Simulation summary

B₃Al₂Sb₅ [C2, monoclinic]; HSE06@PBE; calculated VBM–CBM gap: 1.2 eV
Nb₂SeTe₃, 2D form, -0.8% uniaxial strain along a shortest lattice vector; r2SCAN meta-GGA; calculated VBM–CBM gap: 0.0 eV
Al3BN4 [P3m1], at 2 GPa; DFT (PBE); calculated VBM–CBM gap: 4.3 eV
Nb2TiWO8 [Cm]; DFT-LDA; calculated VBM–CBM gap: 0.0 eV
CdMgBr₂I₂ [Pmm2, orthorhombic]; HSE06@PBE; calculated VBM–CBM gap: 3.2 eV
CdHgZn₂S₄ [P3m1, trigonal], on the lattice of MgHgZn2S4; DFT (PBE); calculated VBM–CBM gap: 0.7 eV
In₂Ga₂P₃Sb [Amm2, orthorhombic]; RPBE; calculated VBM–CBM gap: 0.0 eV
Ti₂SiGeN₄O₂ [P1, triclinic]; PBE0; calculated VBM–CBM gap: 4.5 eV
AuSn2 [Fm-3m], on the lattice of IrSn2; DFT (PBE); calculated VBM–CBM gap: 0.0 eV [experiment: unstrained AuSn2 (Pbca): band gap 0 eV (a metal, no gap)]
ZrNb3O8 [Pmmm]; WC; calculated VBM–CBM gap: 0.0 eV
ZrSiO₄ [F4̄3m, cubic]; DFT (PBEsol); calculated VBM–CBM gap: 5.0 eV [experiment: ZrSiO4 (body-centred tetragonal, I41/amd): band gap 6.5 eV (approximate experimental value)]
CoVTe₄ [Cmmm, orthorhombic]; DFT (PBE); calculated VBM–CBM gap: 0.0 eV
MgSiN2 [P3m1], +0.5% biaxial strain in the (0001) plane; GW (G₀W₀@PBE); calculated VBM–CBM gap: 2.7 eV [experiment: unstrained MgSiN2 (wurtzite-type superstructure, orthorhombic, Pna21): band gap 5.6 eV (powder, X-ray absorption and emission spectroscopy)]
CdZnSeTe [R3m, rhombohedral], on the lattice of MgZnSeTe; PBE0@PBE; calculated VBM–CBM gap: 2.4 eV
Zr₃TiZn₈ [R3m, rhombohedral], +2.25% uniaxial strain along [0001]; r2SCAN meta-GGA; calculated VBM–CBM gap: 0.0 eV
In₃AlO₆ [R3, rhombohedral], -1.6% biaxial strain in the (0001) plane; HSE06@PBE; calculated VBM–CBM gap: 3.2 eV